{"formula": "MgS0.1875Se0.5Te0.3125/ZnTe on GaSb(110)", "xc": "HSE06 + SOC", "electron barrier from the first layer into the second [eV]": 0.235, "hole barrier from the first layer into the second [eV]": -1.122, "theoretical first layer's gap [eV]": 2.840, "theoretical second layer's gap [eV]": 1.953}
{"formula": "bilayer TiNbS4", "xc": "r²SCAN+rVV10", "remark": "this method failed a lab check: work of separation", "work of separation [J/m²]": 0.347}
{"formula": "amorphous Hf2La2O7 on GaAs", "xc": "DFT (r2SCAN)", "remark": "a learned potential made the glass; this method failed its lab check", "insulator density [g/cm³]": 7.391, "insulator's optical permittivity": 4.081}
{"formula": "AlAs(110) with a Ru2Si overlayer", "xc": "DFT (r2SCAN)", "interface energy [J/m²]": 0.73}
{"formula": "Pnnm CuSe2(010) grown on P-3m1 Nd2O3(0001)", "xc": "r²SCAN+rVV10", "remark": "this method failed a lab check: work of separation", "work of separation [J/m²]": 0.38}
{"formula": "AgMg(110) in contact with polar orthorhombic hafnia-type ZrO2(110)", "xc": "r²SCAN+rVV10", "remark": "this method failed a lab check: a work of adhesion's change between two substrates", "work of separation [J/m²]": 1.47, "work of adhesion (at most twice the metal's surface energy) [J/m²]": 1.47, "contact angle [degrees]": 70}
{"formula": "Re(10-10)–1L-PtSe2 interface", "xc": "r²SCAN+rVV10 with HSE06 band edges", "remark": "the sheet didn't stay whole; this method failed a lab check: a barrier's change between two contacts, against spectra", "electron barrier [eV]": 1.885, "hole barrier [eV]": -0.144}
{"formula": "GaN(000-1) with a PdGe overlayer", "xc": "DFT (r2SCAN)", "interface energy [J/m²]": 1.29}
{"formula": "CdF2", "sg": "Fm-3m", "xc": "DFT (r2SCAN)", "remark": "a coarse k-mesh leaves it low", "electronic permittivity": 2.6, "observed": "electronic permittivity = 2.4"}
{"formula": "P4/mmm TiAl(110) grown on I-42d MgSiAs2(101)", "xc": "r²SCAN+rVV10", "remark": "this method failed a lab check: work of separation", "work of separation [J/m²]": 1.75}
{"formula": "AlGaN2(10-10) with a ScRh overlayer", "xc": "r²SCAN with HSE06 band edges", "remark": "this method failed its lab check", "electron barrier [eV]": 1.36, "hole barrier [eV]": 2.82}
{"formula": "Sr(111) in contact with Ti-terminated Ti2SnC(0001)", "xc": "r²SCAN+rVV10", "remark": "this method failed its lab check", "work of separation [J/m²]": 1.90, "work of adhesion (at most twice the metal's surface energy) [J/m²]": 0.86, "contact angle [degrees]": 0}
{"formula": "AlSb(110) with an Ir overlayer", "xc": "r²SCAN with HSE06 band edges", "remark": "this method failed a lab check: a barrier's change between two contacts on one III–V crystal; this method failed a lab check: a barrier's change between two nitrides or other such compounds on Si or Ge", "electron barrier [eV]": 1.02, "hole barrier [eV]": 0.55}
{"formula": "a-Y0.8B0.2O1.5/GaN", "xc": "DFT (r2SCAN)", "remark": "a learned potential made the glass", "insulator density [g/cm³]": 4.644, "insulator's optical permittivity": 3.520}
{"formula": "F-43m CdSe(100) covered by Pbcn CaB2O4(101)", "xc": "r²SCAN+rVV10 with HSE06 band edges", "valence offset (film less substrate) [eV]": -2.95, "conduction offset (film less substrate) [eV]": 2.88}
{"formula": "R-3c Ga2O3(01-12) covered by I41/a CaMoO4(001)", "xc": "r²SCAN+rVV10 with HSE06 band edges", "valence offset (film less substrate) [eV]": -1.18, "conduction offset (film less substrate) [eV]": -1.00}